DFT results

According to PBEsol+D3(BJ), LuCuGe (P6_3/mmc) (on the lattice of LuCuSi) has a density of states within about 0.2 eV of the Fermi level of 0.376 states/eV per atom. According to DFT (LDA), TiTa2W (P4/mmm) has a density of states within about 0.2 eV of the Fermi level of 1.383 states/eV per atom and a mean Fermi velocity of 4.237 10⁵ m/s. According to DFT-PBEsol, InSnSb (F-43m) (on the lattice of AgSnSb) has a density of states within about 0.2 eV of the Fermi level of 0.579 states/eV per atom and a mean Fermi velocity of 11.19 10⁵ m/s. According to TM, rutile NbO2 has a density of states within about 0.2 eV of the Fermi level of 0.479 states/eV per atom. At the DFT-HSE06 level, BaIn2 (Fd-3m) shows a density of states within about 0.2 eV of the Fermi level of 0.476 states/eV per atom. At the DFT-PBEsol level, CaFe2Si2 (I4/mmm) shows a density of states within about 0.2 eV of the Fermi level of 0.832 states/eV per atom, a spin polarisation near the Fermi level of -43.35 % and a largest spin moment on one atom of 0.731 μB. According to SCAN+rVV10, WPtRu (P4/nmm) (on the lattice of WPtCu) has a density of states within about 0.2 eV of the Fermi level of 0.720 states/eV per atom. According to OFR2, TiAgInSn (Pmmm) has a density of states within about 0.2 eV of the Fermi level of 0.482 states/eV per atom and a mean Fermi velocity of 4.583 10⁵ m/s. According to SCAN+rVV10, LaZn3Al (I4mm) has a density of states within about 0.2 eV of the Fermi level of 0.395 states/eV per atom. According to DFT-PBEsol, ScSbSe (P4/nmm) (+4.5% uniaxial strain along [001], other dimensions held) has a density of states within about 0.2 eV of the Fermi level of 0.413 states/eV per atom, an energy relative to the unstrained cell of 14.78 meV/atom and a uniaxial stress, positive in tension of 4.143 GPa. At the BEEF-vdW level, BaCaZn2Cd2 (P-3m1) shows a density of states within about 0.2 eV of the Fermi level of 0.882 states/eV per atom. At the PBEsol+SOC level, LaPtPdAu (Pmmm) shows a density of states within about 0.2 eV of the Fermi level of 0.280 states/eV per atom and a mean Fermi velocity of 4.591 10⁵ m/s. According to DFT-PBEsol, InAlB2P4 (Pm) has a density of states within about 0.2 eV of the Fermi level of 0.051 states/eV per atom, a shear modulus (Hill average) of 56.96 GPa, a Young's modulus (Hill average) of 142.6 GPa, a Poisson's ratio (Hill average) of 0.252, a Vickers hardness (empirical estimate) of 8.601 GPa and a longitudinal speed of sound in a polycrystal of 6.952 km/s. At the DFT (LDA) level, NiSbSe (Pmn2_1) shows a density of states within about 0.2 eV of the Fermi level of 0.555 states/eV per atom. According to DFT-r2SCAN, V3HfCN3 (I4mm) has a density of states within about 0.2 eV of the Fermi level of 0.762 states/eV per atom. At the DFT-r2SCAN level, NbMoSeTe3 (P3m1) (+1.5% biaxial strain in the (0001) plane) shows a density of states within about 0.2 eV of the Fermi level of 0.268 states/eV per atom, a spin polarisation near the Fermi level of -56.35 % and a largest spin moment on one atom of 0.605 μB. At the DFT-PBEsol level, Ta2WNi (P4/mmm) shows a density of states within about 0.2 eV of the Fermi level of 0.940 states/eV per atom and a mean Fermi velocity of 3.243 10⁵ m/s. At the BEEF-vdW level, 1T-PdSe2 (P-3m1) shows a density of states within about 0.2 eV of the Fermi level of 0.433 states/eV per atom and a mean Fermi velocity of 5.047 10⁵ m/s. At the TM level, Au4Ag (I4/mmm) shows a density of states within about 0.2 eV of the Fermi level of 0.302 states/eV per atom. At the r2SCAN+SOC level, BaSc2Ag3 (P4/mmm) (on the lattice of BaY2Ag3) shows a density of states within about 0.2 eV of the Fermi level of 0.822 states/eV per atom. At the SCAN level, L10 FePt (P4/mmm) (at 12 GPa) shows a density of states within about 0.2 eV of the Fermi level of 0.543 states/eV per atom, a mean Fermi velocity of 5.988 10⁵ m/s, a spin polarisation near the Fermi level of -47.29 % and a largest spin moment on one atom of 3.157 μB. Measurements on FePt (P4/mmm) find an ordered moment of 2.8 μB (for Fe, by neutron diffraction, on a bulk sample). According to N12, SrCu2Ga (R-3m) has a density of states within about 0.2 eV of the Fermi level of 0.522 states/eV per atom and a mean Fermi velocity of 5.971 10⁵ m/s. At the rVV10 level, V3S5Se (P3m1) shows a density of states within about 0.2 eV of the Fermi level of 0.466 states/eV per atom, a spin polarisation near the Fermi level of -62.91 %, a shear modulus (Hill average) of 27.17 GPa, a Young's modulus (Hill average) of 68.78 GPa, an elastic constant C11 of 161.4 GPa and an elastic constant C12 of 51.48 GPa. At the DFT-HSE06 level, Mg2AuCu (P4/mmm) shows a density of states within about 0.2 eV of the Fermi level of 0.245 states/eV per atom and a mean Fermi velocity of 12.58 10⁵ m/s.